Calculated properties

We ran r²SCAN+rVV10 on Ge(SO4)2·2H2O (space group P21/c) and found that its average volume per atom is 9.5 Å3/atom.

When BaCe2NiS5 (space group I4/mcm, tetragonal) is calculated with r²SCAN, the average volume per atom is 23.2 Å3/atom.

When CePO4 (space group P6222) is calculated with r²SCAN+U, the average volume per atom is 15.9 Å3/atom. In experiments on CePO4 (P21/c), the volume is 12.48 Å³/atom (diffraction).

We ran r²SCAN on YTi2Co3 (space group P4/mmm, tetragonal) and found that its average volume per atom is 15.1 Å3/atom.

When Rb3LiPa2Te6 (space group C2/m, monoclinic) is calculated with r²SCAN+rVV10, the average volume per atom is 37.6 Å3/atom.

We ran r²SCAN on TaFe4Ag (space group F-43m) and found that its average volume per atom is 13.4 Å3/atom.

We ran r²SCAN+U on TlBiMn2O6 (space group R3, rhombohedral) and found that its average volume per atom is 12.0 Å3/atom.

When Mg3Ga2 (space group Immm) is calculated with r²SCAN, the average volume per atom is 20.0 Å3/atom.